Computed values

Compound & Symmetry & Case & Theory & Remark & Result & experiment \\
\hline
tI32-BaGe3 & - & La_Ba (12-fold site), substitution level 1/8 & vdW-DF2 & - & DOS near EF (about ±0.4 eV) 0.422 states/eV per atom & - \\
(11-20) K2CuCoH6 surface & P-3m1 & 8.3 Å thick film & DFT-PBEsol & - & surface energy 0.4 J m-2 & - \\
NiCo3Al4 & Cmmm & - & DFT-PBEsol & - & cell volume per atom 11 Å³/atom & - \\
Ba2LuBiO6 & Fm-3m & neutral Ba vacancy, 30-atom cell & DFT-r2SCAN & - & net spin magnetisation per cell 2 Bohr magnetons; highest spin magnetic moment among all atomic sites 0.149 Bohr magnetons & - \\
(110) NbMo8 surface & I4/mmm & 13.3 Å thick film & DFT-r2SCAN & - & electron work function 4.5 eV & - \\
Zr2Ir6B & Fm-3m & - & mBEEF & - & DOS near EF (about ±0.4 eV) 0.351 states/eV per atom & - \\
(100) K2HgGeSe4 surface & I-42m & 11.9 Å thick film & PET-OMat-S+D3(BJ) (machine-learned potential) & - & surface energy 0.3 J m-2 & - \\
Pt2B & - & (10-11) slab, ≈10 Å thick, Pt → Ni substitution at the outermost Pt sites & DFT-HSE06 & - & electron work function 5.5 eV & - \\
Mg2CdZn2S5 & I-4m2 & (100) surface, 7.8 Å film & DFT-HSE06 & - & calculated band gap Eg 3.4 eV & - \\
Bi3Se3O & P63/m & Cl substituting for O, 1 in 4 & DFT-PBEsol & doubtful & DOS near EF (about ±0.4 eV) 0.289 states/eV per atom & - \\
Zr3NO & R-3 & (0001) surface, 20.8 Å film & HISS & - & electron work function 4.2 eV & - \\
Sc6IrTeSe & P-62c & - & BEEF-vdW & - & enthalpy of formation -0.8 eV atom⁻¹ & - \\
Sn3Si11C2 & P3m1 & Ge_Sn (site 1 of 3), substitution level 1/9 & HSEsol & - & DOS near EF (about ±0.4 eV) 0.057 states/eV per atom & - \\
(100) NaLiZnO2 surface & C2/m & 15.8 Å thick film & DFT (LDA) & - & EA 2.5 eV & - \\
Lu2SiO5 & P21/c & Cu substituting for Si, 1 in 4 & DD-r2SCANH & - & calculated largest eigenvalue gap in the neighborhood of the Fermi level 3.397 eV; calculated energy separation between the highest filled and lowest empty states 2.667 eV; net spin magnetisation per cell 3 Bohr magnetons; highest spin magnetic moment among all atomic sites 1.076 Bohr magnetons & undoped Lu2SiO5 (C2/c): optical gap 6.6 eV (8 K) \\
YB6 & Pm-3m & Cl substituting for B, 1 in 24 & HISS+SOC & - & DOS near EF (about ±0.4 eV) 0.104 states/eV per atom & - \\
V2TiMoS8 & Pmm2 & neutral v_S (next to 2 Ti and 1 V), 24-atom supercell, elemental reference states & DFT-r2SCAN & doubtful: it includes the strain energy of another functional's geometry & formation energy 1.4 eV & - \\
copper indium sulfide & Pna21 & - & DFT-r2SCAN & - & cell volume per atom 21 Å³/atom & CuInS2 (I-42d): volume 21.04 Å³/atom (diffraction) \\
Hf3GaC2 & P63/mmc & neutral N_i, 36-atom supercell, elemental reference states & DFT-PBEsol & - & formation energy -0.6 eV & - \\
YGaI & P-3m1 & 2D sheet, 1 layer thick & rVV10 & - & DOS near EF (about ±0.2 eV) 0.193 states/eV per atom & - \\
(11-20) TlCrVI6 surface & P312 & 7.1 Å thick film & TASK & - & highest spin magnetic moment among all atomic sites 3.862 Bohr magnetons & - \\
WMoS3Se & P2/m & - & HSE12s & - & calculated band gap Eg 1.4 eV & - \\
(110) ScRhPtZn surface & F-43m & 4.4 Å thick film & DFT-r2SCAN & - & calculated band gap Eg 0.0 eV & - \\
MnNiP & P4/nmm & - & DFT-r2SCAN & - & a 3.577 Å; unit cell dimension c 5.854 Å; D_calc 6.413 g/cm3; average distance from each atom to its closest neighbor 2.339 Å; shortest nearest-neighbor distance 2.306 Å & - \\
CoPt3 & Pm-3m & Ta substituting for Co, 1 in 8 & AM05 & doubtful & net spin magnetisation per cell 19.7 Bohr magnetons & - \\
(100) gadolinium aluminate perovskite surface & - & 8.0 Å thick film & rigid-ion Morse (force field) & - & surface energy 1.6 J m-2 & - \\
1T-titanium ditelluride & P-3m1 & Au_Ti, substitution level 1/9 & rev-vdW-DF2 & - & a 3.794 Å; unit cell dimension c 6.406 Å; average nearest-neighbor distance at the 6-coordinate dopant site 2.847 Å; relative variation of the volume per atom 0.557 % & - \\
(001) CaIrIn4 surface & Pmma & 7.4 Å thick film & DFT (LDA) & doubtful: it includes the strain energy of another functional's geometry & surface energy 1.1 J m-2 & - \\
Ti3Al7 & P-1 & In_Al (site 3 of 4), substitution level 1/21 & DFT-r2SCAN & - & energy of substitution 0.7 eV & - \\
CuBSe2 & C2/m & I substituting for Se (3-fold site), 1 in 16 & MS-PBEl & - & DOS near EF (about ±0.4 eV) 0.244 states/eV per atom & - \\
Pt5NiAs & Pmmm & Pb_As, substitution level 1/4 & optPBE-vdW & doubtful: it includes the strain energy of another functional's geometry & energy of substitution 1.0 eV & - \\
HfCuGe2 & P4/nmm & (100) surface, 7.5 Å film & DFT (LDA) & - & DOS near EF (about ±0.2 eV) 0.632 states/eV per atom & - \\